PBE gives CsCl-type cobalt monosilicide in Pm-3m (remark: doubtful: the cell is unstable against strain in DFT) an incompressibility of 204 GPa. Measurements on CoSi (P213) find a bulk modulus of 207 GPa.